Simulation summary

ordered AlP0.5Sb0.5 [Pmc2_1, no. 26]
functional: SCAN+rVV10
theoretical min. direct gap: 1.103 eV

CsRbCaCl4 [I4mm, no. 107], (100)-oriented surface, t_film = 13.3 Å
functional: HSE06
theoretical min. direct gap: 5.912 eV

BaZnO2 [Pnma], (100) surface, 6.0 Å film
functional: HSE06
theoretical min. direct gap: 2.872 eV

Te2Se [P6_3mc, no. 186], two-dimensional structure, 2-layer-thick film
functional: PBEsol+D3(BJ)+SOC
remark: doubtful: the gap is so narrow that the bands may be crossed or inverted
theoretical min. direct gap: 0.430 eV

TlO3Cl [R3m, no. 160], (11-20)-oriented surface, t_film = 6.0 Å
functional: r2SCAN
theoretical min. direct gap: 5.112 eV

CsPSSe2 [Immm], (110) surface, 17.0 Å film
functional: HISS
theoretical min. direct gap: 2.941 eV

pseudobrookite-type Sc2TiO5, (001)-oriented surface, t_film = 5.0 Å
functional: r2SCAN+D3(BJ)
theoretical min. direct gap: 3.658 eV

MgYCuP2 [P3m1, no. 156], (11-20)-oriented surface, t_film = 4.0 Å
functional: HSE06
theoretical min. direct gap: 1.980 eV

Ga2Se3 [C2/m, no. 12], two-dimensional structure, 2-layer-thick film
functional: HSE06+D3(BJ)
theoretical min. direct gap: 2.128 eV
directionally averaged hole effective mass (harmonic mean): 0.368 m₀
observed: bulk Ga2Se3 (α, sphalerite, F-43m): smallest direct gap = 2.1 eV

ordered In0.5Ga0.5P [R-3m, no. 166], (11-20)-oriented surface, t_film = 9.9 Å
functional: HSE06
theoretical min. direct gap: 1.404 eV
observed: bulk In0.5Ga0.5P (alloy, F-43m): band gap = 1.85 eV (direct)

PdSeO3 [C2/m, no. 12], two-dimensional structure, 3-layer-thick film
functional: HSE06
theoretical min. direct gap: 2.240 eV
directionally averaged hole effective mass (harmonic mean): 1.743 m₀

ordered In0.2Al0.8P0.8As0.2 [R3m, no. 160], (11-20)-oriented surface, t_film = 5.9 Å
functional: PBEsol
theoretical min. direct gap: 0.433 eV

Pt2Se3Te [C2/m], sheet, 1 layer
functional: r2SCAN+rVV10
theoretical min. direct gap: 1.089 eV

ordered Mg0.4Cd0.6Se0.4Te0.6 [Cm, no. 8]
functional: r2SCAN
theoretical min. direct gap: 1.627 eV

ordered Li2S0.5Se0.5 [P4/mmm, no. 123]
functional: LDA
theoretical min. direct gap: 2.910 eV

KLiO [Cmce], (010) surface, 9.5 Å film
functional: HISS
theoretical min. direct gap: 3.514 eV

Na2Li2SrP2 [R-3m], (11-20) surface, 11.1 Å film
functional: rev-vdW-DF2
theoretical min. direct gap: 0.841 eV

ZrSn3S7Se [Pm, no. 6], two-dimensional structure, 1L
functional: LDA
theoretical min. direct gap: 0.705 eV

BiSb3Te6 [Pm, no. 6], two-dimensional structure, 1L
functional: r2SCAN+D3(BJ)
theoretical min. direct gap: 1.070 eV
observed: bulk BiSb3Te6 (alloy, R-3m): band gap = 0.17 eV (FTIR absorption edge)

Ba2SrS3 [P-3m1, no. 164], (10-10)-oriented surface, t_film = 3.8 Å
functional: r2SCAN
theoretical min. direct gap: 1.895 eV

Ba4SiCl4 [C2/m, no. 12], (010)-oriented surface, t_film = 9.3 Å
functional: HSE06
theoretical min. direct gap: 0.812 eV

ScAgTe2 [P-3m1, no. 164], (11-20)-oriented surface, t_film = 10.4 Å
functional: HISS+SOC
theoretical min. direct gap: 1.616 eV

KIBr2 [R-3m, no. 166], (11-20)-oriented surface, t_film = 7.9 Å
functional: HISS
theoretical min. direct gap: 3.433 eV

RbCaCO3F [P-6m2, no. 187]
functional: GAM
theoretical min. direct gap: 4.160 eV

CsHg2InSe4 [I222, no. 23]
functional: WC
theoretical min. direct gap: 1.598 eV

barite-type TlO4Cl, (010)-oriented surface, t_film = 8.6 Å
functional: r2SCAN
theoretical min. direct gap: 5.216 eV

Ge2Si10H3, sheet
functional: HSE06
theoretical min. direct gap: 1.833 eV

B4CO4 [I-4, no. 82]
functional: HISS
theoretical min. direct gap: 8.282 eV

GaNbO4 [Pnc2], (010) surface, 9.3 Å film
functional: HSE06
theoretical min. direct gap: 4.868 eV

Cs2MgCl4 [I4/mmm, no. 139], (100)-oriented surface, t_film = 5.1 Å
functional: PBEsol
theoretical min. direct gap: 4.861 eV

ZrSnS3Se [Pmn21], sheet, 2 layers
functional: r2SCAN+D3(BJ)
theoretical min. direct gap: 1.090 eV

ZrTi2SiO8 [Cmmm], (100) surface, 9.5 Å film
functional: PBEsol
theoretical min. direct gap: 1.466 eV